Computed values

Sb3Se2 in R-3m, No. 166, -2.4% biaxial strain in the (0001) plane by GAM → atomic volume 32.0 Å^3/atom
AgHg2InS4 in I-42m, No. 121, +3% uniaxial strain along [001] by r²SCANh → atomic volume 25.3 Å^3/atom
Hg3ZnS3Te in Pm, No. 6 by Stillinger-Weber (force field) → atomic volume 25.8 Å^3/atom
GeSnO3 in R-3c by DSH → calculated energy band gap 3.84 eV
CaAlLaGa in F-43m, No. 216, on the lattice of CaMgLaGa by OFR2 → calculated energy band gap 0.00 eV
BaGeAs2O8 in C2/m, +1% biaxial strain in the (001) plane by PBEsol (remark: without LO-TO splitting) → highest phonon wavenumber at q = 0 (without LO–TO splitting) 892 1/cm
NiAs-type MgSe by RPA@r²SCAN → ΔHf -1.51 eV atom⁻¹; vs lab value: MgSe (phase not stated): formation enthalpy = -65.2 kcal/mol (298 K)
NbAs in I41md, No. 109 by r2SCAN → atomic volume 17.6 Å^3/atom; vs lab value: volume = 17.39 Å³/atom (diffraction)
MgPtO3 in R3c, No. 161 by optB86b-vdW → ΔHf -1.61 eV atom⁻¹
InGaPAs in P3m1 by r2SCAN → ΔHf -0.39 eV atom⁻¹
MgY2Cd in P4mm by PBEsol → atomic volume 26.0 Å^3/atom
chalcopyrite CuBSe2, -3% biaxial strain in the (100) plane by r2SCAN → frequency of the lowest Γ-point optical mode (negative values denote imaginary frequencies) 68.41 1/cm
Mg6SnAl in P4/mmm, No. 123 by PBEsol → frequency of the lowest Γ-point optical mode (negative values denote imaginary frequencies) 88.83 1/cm, 300 K lattice-scattering resistivity in the basal plane 7.419 μΩ cm, phonon resistivity ρph parallel to c at T = 300 K 8.023 μΩ cm, e-ph coupling constant 0.382, electron mean free path λ (300 K) 13.90 nm
Ba2Pb2As2O in I4/mmm, No. 139 by HSE06 → frequency of the lowest Γ-point optical mode (negative values denote imaginary frequencies) -133.7 1/cm
NiSe6Br2 in P-1 by rVV10 → atomic volume 26.5 Å^3/atom
MoNiRu in P-6m2, No. 187 by PBEsol+DMFT → calculated energy band gap 0.00 eV
Cs2SrMg2S4 in C2/m, No. 12, -1.6% biaxial strain in the (001) plane by HSE06 → distance from sulfur to the furthest atom in its first coordination sphere 2.500 Å, out-of-plane strain normal to (001) 0.861 %
Nb8CuAg3 in I4mm by PET-OMAD-S (machine-learned potential) → S-wave velocity of the polycrystalline material 2.006 km/s, Debye temperature (elastic) 262.9 K
GaAl3AsSb3 in Amm2, No. 38, at 4 GPa by r2SCAN (remark: without LO-TO splitting) → highest phonon wavenumber at q = 0 (without LO–TO splitting) 375 1/cm
InSbS4 in P2/m, -1% uniaxial strain along [010] by LDA → calculated direct band gap 0.623 eV
Sr2Ge in Fm-3m, No. 225 by PBEsol → ν (Hill average) 0.253, aggregate compressional wave velocity VP 3.760 km/s, S-wave velocity of the polycrystalline material 2.163 km/s, Debye temperature (elastic) 216.3 K
KScTe2 in P63/mmc, No. 194 by PBEsol (remark: doubtful) → orientationally averaged electronic relative permittivity εr,∞ 8.682, isotropically averaged refractive index n(λ → ∞) 2.946
HfSnPtSe3S3 in P1 by vdW-DF → ΔHf -0.77 eV atom⁻¹
CuRh4Ti5 in P4/mmm by r2SCAN (remark: doubtful) → DOS near EF (about ±0.2 eV) 1.068 states/eV per atom
RbKNaTaSe4 in I-4, No. 82 by r²SCAN+D3(BJ)-ATM → ΔHf -1.25 eV atom⁻¹
chalcopyrite AgInSe2 in I-42d by GAM → frequency of the lowest Γ-point optical mode (negative values denote imaginary frequencies) 31.34 1/cm
ScRu2Ga in Fm-3m, No. 225 by BEEF-vdW → atomic volume 15.3 Å^3/atom
Cd2Si2AsSb3 in C2, No. 5 by PBEsol → Debye temperature (elastic) 239.7 K
CsRbHCl in R3m, No. 160, +1.6% biaxial strain in the (0001) plane by LC-ωPBE → calculated direct band gap 9.693 eV, energy difference ΔE with respect to the unstrained lattice 1.021 meV atom⁻¹, avg. in-plane stress (+ = tension) 0.286 GPa
Zr2TiCu in P4/mmm, No. 123 by HSE06 (remark: doubtful: it includes the strain energy of another functional's geometry) → ΔHf -0.05 eV atom⁻¹
Ir2Si in Fm-3m, No. 225 by RPA@PBEsol (remark: doubtful: it includes the strain energy of another functional's geometry) → ΔHf -0.39 eV atom⁻¹
Ag2Au2Br3Cl5 in P1, No. 1 by PBEsol+D3 → hole eff. mass (directional harmonic avg.) 1.388 m₀